r²SCAN predicts that a (001) slab of Ir<sub>8</sub>Al (I4/mmm, no. 139) (slab thickness = 5.8 Å) has a mean distance to the closest neighbouring atom of 2.637 Å, a film thickness measured between the outermost atomic centers of 3.785 Å and a smallest interatomic separation of 2.599 Å. r²SCAN predicts that BaFe<sub>2</sub>Se<sub>4</sub> (I4/m, no. 87) (remark: not the ground state; doubtful) has a cell length a of 7.890 Å, a unit-cell edge length c of 5.242 Å, a density of 5.750 g/cm³, a mean distance to the closest neighbouring atom of 2.408 Å and a smallest interatomic separation of 2.240 Å. In experiments on it, a = 8.015, c = 5.494 Å (295 K, powder X-ray diffraction). TM gives indium substituting for aluminum (next to 6 Ca and 3 Mg) in CaMgAl (P-62m, no. 189) (substitution level 1/9) an electronic DOS in a window of about ±0.4 eV centered on the Fermi energy of 0.519 states/eV per atom. r²SCAN predicts that a (101) slab of Li<sub>2</sub>CuSn<sub>2</sub> (I4<sub>1</sub>/amd, no. 141) (slab thickness = 8.6 Å) has an electronic DOS in a window of about ±0.2 eV centered on the Fermi energy of 0.314 states/eV per atom. SCAN+rVV10 gives a (001) slab of Ni<sub>3</sub>Al (Pmmn, no. 59) (slab thickness = 8.6 Å) (remark: doubtful: it includes the strain energy of another functional's geometry) a surface energy γ of 2.41 J/m². HISS gives a (110) slab of Ga<sub>2</sub>SiS (I-42d, no. 122) (slab thickness = 11.7 Å) a theoretical minimum direct band gap of 1.938 eV. PET-OMat-S (machine-learned potential) gives phosphorus substituting for arsenic in Sc<sub>5</sub>As<sub>4</sub>S (I4/m, no. 87) (substitution level 1/16) a substitutional energy of -0.31 eV. HSE gives VZnGa<sub>2</sub> (I-4m2, no. 119) an electronic DOS in a window of about ±0.2 eV centered on the Fermi energy of 0.328 states/eV per atom and an average Fermi velocity of 5.507 10⁵ m/s. r²SCAN gives a neutral native zinc interstitial in Y<sub>4</sub>Au<sub>3</sub>Zn (Pmm2, no. 25) (32-atom host supercell) (remark: doubtful: the result may have an error that comes from the set-up or the analysis) a maximum displacement of a host atom from its unrelaxed position of 2.230 Å. r²SCAN predicts that a (100) slab of TiPdAu<sub>2</sub> (Pmmn, no. 59) (slab thickness = 9.4 Å) has a work function of 4.84 eV. PBE0 predicts that Zr<sub>3</sub>GeO<sub>8</sub> (I-42m, no. 121) has a theoretical largest eigenvalue gap in the neighborhood of the Fermi level of 6.530 eV and a theoretical electronic gap between occupied and empty levels of 6.530 eV. MACE-MPA-0 (machine-learned potential) predicts that ordered Mg<sub>0.75</sub>Zn<sub>0.25</sub>O (Cmmm, no. 65) has a heat of formation of -2.49 eV per atom. DFT-LDA gives triclinic CaGe<sub>2</sub>O<sub>5</sub> a theoretical largest eigenvalue gap in the neighborhood of the Fermi level of 2.644 eV and a theoretical electronic gap between occupied and empty levels of 2.644 eV. HISS predicts that CrPt5 (Cmmm) has a magnetic moment of 0.86 Bohr magnetons per atom. HSE12s predicts that a (010) film of Sc2ZrNiAu2Al3 (about 12 Å thick ({10-10} on the underlying hexagonal axes), with Hg for the outermost Au) has a work function of 3.81 eV. GGA-PBEsol predicts that MnSnPb (Ima2, no. 46) has a heat of formation of 0.14 eV per atom. r²SCAN+rVV10 gives the (100) surface of Hf2Ni2Sn (P42/mnm) (14.0 Å film) a work function of 3.91 eV. r²SCAN gives phosphorus substituting for aluminum in Rh2O3(II)-type Al<sub>2</sub>O<sub>3</sub> (substitution level 1/16) a substitutional energy of 6.68 eV. r²SCAN predicts that a neutral Ag vacancy in CaYAgAl (F-43m) (32-atom cell) has a mean radial shift ⟨Δr⟩ of the defect's first neighbours (negative if inward) of -0.024 Å and a maximum displacement of a host atom from its unrelaxed position of 0.058 Å. HISS gives a sheet of Zr2TiS6 (C2/m) (1 layer) a theoretical minimum direct band gap of 2.014 eV. EAM (force field) predicts that Fe<sub>3</sub>Co<sub>2</sub>Pt<sub>7</sub>Ni<sub>2</sub> (P4/mmm, no. 123) has a polycrystalline shear modulus in the Voigt-Reuss-Hill approximation of 59.17 GPa, a Young's modulus E in the Hill approximation of 162.8 GPa, a c<sub>11</sub> of 321.4 GPa, a c<sub>12</sub> of 153.0 GPa, a c<sub>13</sub> of 198.9 GPa and a c<sub>33</sub> of 235.7 GPa. GGA-PBEsol predicts that Ta<sub>8</sub>V<sub>8</sub>Fe<sub>5</sub>Co<sub>3</sub> (P422, no. 89) has a heat of formation of -0.09 eV per atom. PBEsol+U gives SrV<sub>2</sub>O<sub>6</sub> (C2/m, no. 12) a harmonic mean of the directional hole effective masses of 1.560 m_e. HSEsol gives a neutral phosphorus monovacancy (next to 2 Nb and 4 Ta) in TaNbMoP<sub>3</sub> (Amm2, no. 38) (30-atom host supercell) an electronic DOS in a window of about ±0.4 eV centered on the Fermi energy of 0.306 states/eV per atom.